Simulation summary

We ran r2SCAN+D3(BJ) on the (010) α-HGaO₂ surface (7.4 Å thin film) (remark: doubtful: it includes the strain energy of another functional's geometry) and found that its surface energy is 1.64 J/m².
We ran hybrid DFT (HSE06) on neutral Vac_Te (site 3 of 8) in BeCd₂Zn₅Te₈ (R3m) (cell size N_atoms = 48) and found that its mean outward shift of the defect site's first shell of neighbours is -0.088 Å and its largest shift of a host atom is 0.957 Å.
We ran TPSS on TaWMo4RuIr (Pmm2) (remark: doubtful: it includes the strain energy of another functional's geometry) and found that its formation energy is -0.06 eV per atom.
When NiCuSn6 (R-3) is calculated with DFT (PBEsol), the lowest optical phonon at the zone centre (negative if imaginary) is 38.28 cm⁻¹.
When Nb_Zr in ZrPd₇As₂ (I4/mmm) (1-in-5 replacement) is calculated with DFT (r2SCAN), the density of states within about 0.4 eV of the Fermi level is 0.457 states/eV per atom.
When the (110) Y₂NiP surface (Amm2) (8.3 Å thin film) is calculated with DFT (r2SCAN), the density of states within about 0.2 eV of the Fermi level is 0.568 states/eV per atom.
When a neutral Cd vacancy (site 3 of 4) in Cd2SSe (Cm) (32-atom cell, from the pure elements) is calculated with DFT (r2SCAN), the formation energy is 4.18 eV.
We ran hybrid DFT (HSE06) on Ag₃InAl₂Se₆ (I-4) (remark: doubtful: it includes the strain energy of another functional's geometry) and found that its formation energy is -0.69 eV per atom.
We ran DFT (r2SCAN) on MnFeNiGa (F-43m) and found that its density of states within about 0.4 eV of the Fermi level is 0.638 states/eV per atom, its spin polarisation near the Fermi level is 52.77 % and its largest spin moment on one atom is 3.181 μB.
We ran r2SCAN+D3(BJ)+SOC on As_S (site 1 of 2) in Cu₂CdGeS₃Te (Cm) (1-in-12 replacement) (remark: doubtful: it includes the strain energy of another functional's geometry) and found that its substitution energy is 1.49 eV.
When Bi_Sn in Hf₆MnSn₂ (P-62m) (1-in-6 replacement) is calculated with DFT (PBEsol) (remark: doubtful), the substitution energy is 0.56 eV.
We ran DFT (r2SCAN) on Ge₅Si₂C (Cmm2) and found that its volume is 18.9 Å³ per atom.
When Mg_Pd in C11b Ti₂Pd (1-in-9 replacement) is calculated with DFT (PBEsol) (remark: doubtful), the substitution energy is 1.97 eV.
When Ca₂Au₄AgGa₃ (P-4m2) is calculated with TPSS, the density of states within about 0.4 eV of the Fermi level is 0.404 states/eV per atom.
When the (010) InTiF₅ surface (Imm2) (13.4 Å thin film) is calculated with hybrid DFT (HSE06), the calculated smallest direct gap is 2.545 eV.
When Ba₂MnS₃ (Pnma) is calculated with hybrid DFT (HSE06) (remark: not the ground state), the calculated widest gap near the Fermi level is 2.543 eV, the calculated gap between filled and empty levels is 2.543 eV and the largest spin moment on one atom is 4.399 μB. As measured, it has an ordered moment of 3.38 μB (orthorhombic Pnma, single crystal, for Mn, 4 K, single-crystal neutron diffraction).